Tl3In2Cl2Br3 (space group Cm), +1.2% biaxial strain in the (001) plane / HSE / unit-cell parameter a: 15.76 Å / lattice constant b: 4.752 Å / cell parameter along the c axis: 11.33 Å / mass per unit volume: 5.184 g cm⁻³ / avg. NN distance rNN: 3.281 Å / shortest In–X distance (X in the first shell): 3.245 Å
ScRh₂NiB (space group P4/mmm), under biaxial strain of -3% in the (110) plane / r²SCAN / unit-cell parameter a: 4.097 Å / cell parameter along the c axis: 3.741 Å / mass per unit volume: 8.484 g cm⁻³ / avg. NN distance rNN: 2.122 Å / shortest B–X distance (X in the first shell): 1.871 Å / first-shell B bond distance (max.): 2.048 Å
PbBiO₂F (space group P2₁/m), uniaxial strain ε = -0.75% along [001] / r²SCAN / unit-cell parameter a: 6.575 Å / lattice constant b: 3.860 Å / cell parameter along the c axis: 7.748 Å / mass per unit volume: 8.508 g cm⁻³ / avg. NN distance rNN: 2.355 Å / shortest O–X distance (X in the first shell): 2.269 Å
Ca3Cd2Cu2As4 (space group P-3m1), -2.25% biaxial strain in the (11-20) plane / r²SCAN / unit-cell parameter a: 4.205 Å / cell parameter along the c axis: 14.80 Å / mass per unit volume: 5.558 g cm⁻³ / avg. NN distance rNN: 2.650 Å / shortest Cd–X distance (X in the first shell): 2.631 Å / first-shell Cd bond distance (max.): 3.101 Å
ordered BeTe₀.₇₅Se₀.₂₅ (space group Amm2) / HSE / unit-cell parameter a: 3.912 Å / lattice constant b: 9.589 Å / cell parameter along the c axis: 9.384 Å / mass per unit volume: 4.697 g cm⁻³ / avg. NN distance rNN: 2.341 Å / shortest Be–X distance (X in the first shell): 2.288 Å
Ni3Pd (space group Fmmm) / r²SCAN / unit-cell parameter a: 5.107 Å / lattice constant b: 5.113 Å / cell parameter along the c axis: 7.196 Å / mass per unit volume: 9.986 g cm⁻³ / avg. NN distance rNN: 2.550 Å / mean separation ⟨d⟩ between nickel and its 12 closest neighbors: 2.551 Å
hexagonal Ga2S3 (space group P61) / r²SCAN / unit-cell parameter a: 6.476 Å / cell parameter along the c axis: 18.14 Å / mass per unit volume: 3.562 g cm⁻³ / first-shell Ga bond distance (max.): 2.335 Å; vs experimental value: a = 6.385, c = 18.04 Å (diffraction structure determination); Ga2S3 (monoclinic, wurtzite superstructure, Cc): density = 3.77 g/cm³
LiSnAs (space group R-3m) / r2SCAN+rVV10 / unit-cell parameter a: 4.199 Å / cell parameter along the c axis: 25.87 Å / mass per unit volume: 5.060 g cm⁻³ / avg. NN distance rNN: 2.675 Å